Computed values

1. Ta2WBC [Cmcm]: r²SCAN calculated bandgap 0.00 eV
2. Cs2TiS5 [P21]: r2SCAN+rVV10 magnetic moment per atom 0.00 μ_B/atom
3. CsFe2F6 [Fd-3m]: r²SCAN average volume per atom 16.0 A^3/atom; vs measured: CsFe2F6 (Pnma): volume 15.69 Å³/atom (298 K, diffraction)
4. CsZr2N3 [I4/mmm]: GGA-PBE density 5.93 g/cm3, energy relative to competing phases 44 meV per atom, atomisation energy per atom 5.98 eV atom⁻¹
5. KMgVO4 [Cc]: HSE calculated bandgap 5.51 eV
6. ThPa2Hf2P5 [R-3m]: r²SCAN orientationally averaged coefficient of linear thermal expansion α_L at 300 K from fully quasiharmonic r²SCAN calculations 7.7 ×10⁻⁶ K⁻¹, fraction of the positive contribution to thermal expansion canceled by modes with negative Grüneisen parameters at 300 K (r2SCAN) 0.0 %
7. CaYAlO4 [P4/nmm]: TASK calculated direct–fundamental bandgap difference (TASK) 0.39 eV
8. Li2MnSiO4 [I-42m]: r2SCAN+U E_form -2.62 eV atom⁻¹
9. BaCaY2O5 [Cmcm]: GGA-PBE calculated bandgap 3.25 eV
10. KCoO2 [I-42d]: r2SCAN+U E_form -1.39 eV atom⁻¹
11. NaH2BS3O12 [C2]: r²SCAN optical dielectric constant calculated with r2SCAN 2.00
12. NbReF8 [Cmmm]: r²SCAN average volume per atom 12.9 A^3/atom
13. Ag2RuVO6 [R-3]: r2SCAN+U maximum atomic magnetic moment μ_max 1.35 μB, magnetization 0.00 T, magnetic energy difference ΔE = E_other − E_FM (lowest-energy other order) -101 meV per magnetic atom
14. C4N4Te4 [C2/m]: HSE06+D3 average volume per atom 18.1 A^3/atom
15. Na3LaI6 [R3]: HSE calculated bandgap 4.42 eV
16. Pt8Cu5Al2 [I4/m]: r²SCAN magnetic moment per atom 0.00 μ_B/atom
17. Ni2Si3 [P-3m1]: LDA E_form -0.33 eV atom⁻¹
18. K4SeS2 [R-3m]: evGW0 from r2SCAN minimum vertical QP gap in eigenvalue-only self-consistent GW with fixed W (evGW0) 3.82 eV
19. CrMoOF4 [P-1]: r2SCAN+U average volume per atom 12.0 A^3/atom
20. RbGa3As3 [Pm-3n]: the learned potential PET-MAD, at its own relaxed structure and not DFT's mean atomic volume of the MLFF-optimized structure 25.70 A^3/atom, MLFF-predicted E_form after MLFF relaxation -0.408 eV atom⁻¹, ML-potential decomposition energy (negative if stable, all structures relaxed with the same potential) 87 meV per atom
21. AsSeI [C2]: r2SCAN+rVV10 E_form -0.18 eV atom⁻¹
22. ZnIn3SnN5 [Cm]: r²SCAN magnetic moment per atom 0.00 μ_B/atom
23. RhTe [P63/mmc]: r2SCAN+D4 E_form -0.36 eV atom⁻¹
24. Na2BaMg(PO4)2 [P-3]: r²SCAN average volume per atom 12.1 A^3/atom; vs measured: volume 12.17 Å³/atom (diffraction)